Simulation summary

At the r²SCAN level, MgP4O8 (P-1) shows a frequency of the lowest Γ-point optical mode (negative values denote imaginary frequencies) of -486.1 1/cm. At the GGA-PBEsol level, Li2AgZn (P4/mmm) (at 6 GPa) (remark: doubtful) shows a mean Fermi velocity ⟨v$_{F}$⟩ of 8.975 10⁵ m/s. According to HISS, AlGa$_{4}$TlP$_{6}$ (P3m1, No. 156) has a volume of 21.0 Å^3/atom. According to GGA-PBEsol, AlMg$_{3}$B$_{8}$ (P6/mmm, No. 191) has an elastic constant C$_{33}$ of 336.1 GPa, an elastic constant C$_{44}$ of 71.21 GPa, a Poisson's ratio from the Hill-averaged bulk and shear moduli of 0.174, a polycrystalline longitudinal sound velocity of 11.07 km/s, a transverse sound velocity v$_{t}$ of the polycrystalline aggregate of 6.952 km/s and a Debye temperature from elastic wave velocities of 1089 K. At the HSE06 level, chalcopyrite ZnSiN$_{2}$ (under biaxial strain of +3% in the (110) plane, other dimensions fixed) (remark: without LO-TO splitting) shows a highest-frequency Γ mode without LO–TO splitting of 851 1/cm. At the optPBE-vdW level, AlPtV$_{6}$ (Pm-3, No. 200) shows a volume of 13.9 Å^3/atom. At the r²SCAN level, LaOBr (P4/nmm, No. 129) (at 1.5 GPa) shows a calculated E$_{g}$ (direct) of 4.202 eV. In the lab, LaOBr (P4/nmm) at ambient pressure shows a band gap of 5.35 eV (powder, diffuse reflectance). According to LDA, CuAl7 (Pmmm) (on the lattice of AgAl7) has a D(E) averaged from about 0.2 eV below to about 0.2 eV above E$_{F}$ of 0.394 states/eV per atom. At the r²SCAN+SOC level, ordered Si$_{0.5}$Ge$_{0.125}$Sn$_{0.375}$ (R3m, No. 160) (remark: doubtful: it includes the strain energy of another functional's geometry) shows an E$_{f}$ of 0.18 eV/atom. At the GGA-PBEsol level, AgCd2Ga (R3m) shows a frequency of the lowest Γ-point optical mode (negative values denote imaginary frequencies) of 47.00 1/cm. According to GGA-PBEsol, ZnBeSeTe (Pmm2, No. 25) (+1.2% uniaxial strain parallel to [001]) has an energy relative to the unstrained structure of 0.599 meV per atom and a σ (uniaxial, tension positive) of 0.766 GPa. At the CHGNet 0.3.0 (machine-learned potential) level, monoclinic NbInO$_{4}$ (at 4 GPa) shows a volume of 12.3 Å^3/atom. Experimentally, NbInO4 (P2/c) at ambient pressure has a volume of 11.96 Å³/atom (diffraction). According to WC, SnScIO$_{6}$ (P312, No. 149) (remark: doubtful: it relaxed to a cell whose proportions differ from the given one's by over 8%) has a calculated bandgap of 1.52 eV. According to HISS, RhTeS$_{2}$ (C2/m, No. 12) (ε$_{biax}$ = +1.6% in the (001) plane) has a frequency of the lowest Γ-point optical mode (negative values denote imaginary frequencies) of -36.30 1/cm. According to rVV10, 1T-MnSe2 (P-3m1) (+1.5% biaxial strain in the (0001) plane) has a frequency of the lowest Γ-point optical mode (negative values denote imaginary frequencies) of 133.0 1/cm. At the LDA level, rutile GeO$_{2}$ (P4$_{2}$/mnm, No. 136) (ε$_{biax}$ = +2% in the (110) plane) shows an energy relative to the unstrained structure of 14.26 meV per atom and an average in-plane stress (tensile positive) of 11.61 GPa. According to SOGGA11, CoCs$_{2}$S$_{2}$F (P-3m1, No. 164) has a Debye temperature from elastic wave velocities of 215.6 K. According to HSE06, Zn$_{5}$S$_{2}$SeTe$_{2}$ (R3m, No. 160) has a calculated bandgap of 1.34 eV. According to HISS, ZnMg$_{3}$O$_{2}$S$_{2}$ (C2, No. 5) has a conduction-band effective mass of 0.29 m_e. According to r²SCAN+rVV10, Ni$_{2}$PdCu (P2/m, No. 10) has a D(E) averaged from about 0.4 eV below to about 0.4 eV above E$_{F}$ of 0.902 states/eV per atom, a spin polarisation in the vicinity of the Fermi level of -63.44 % and a largest on-site spin moment of 0.793 μB. According to PET-OMAD-S+D3(BJ) (machine-learned potential), Al$_{2}$SSe$_{2}$ (C2/m, No. 12) has a frequency of the lowest Γ-point optical mode (negative values denote imaginary frequencies) of 39.20 1/cm, a lattice thermal conductivity (κ$_{xx}$ + κ$_{yy}$ + κ$_{zz}$)/3 at 300 K of 5.804 W/m·K and an isotropic average of the lattice thermal conductivity tensor at 300 K in the absence of isotopic disorder of 5.950 W/m·K. According to GGA-PBEsol, CaLiBN$_{2}$ (I-4m2, No. 119) (remark: without LO-TO splitting) has a highest-frequency Γ mode without LO–TO splitting of 1678 1/cm. According to GGA-PBEsol, Co$_{4}$Ru$_{2}$ScZrC$_{2}$ (I4/mmm, No. 139) has an incompressibility of 251 GPa. At the r²SCAN+rVV10 level, CrRb$_{2}$Cl$_{4}$ (I4/mmm, No. 139) shows a total magnetic moment per atom of 0.57 μB per atom.